Calculated properties

NiGe (P4/nmm)
functional: r2SCAN+rVV10
average volume per atom: 12.8 Å³/atom
experimental value: NiGe (Pnma): volume = 13.40 Å³/atom (diffraction)

NbWMoS<sub>6</sub> (#156), neutral niobium on the molybdenum site (Nb<sub>Mo</sub>), 36-atom cell
functional: r2SCAN+SOC
mean density of states in a window of roughly ±0.4 eV centred on E<sub>F</sub>: 0.338 states/eV per atom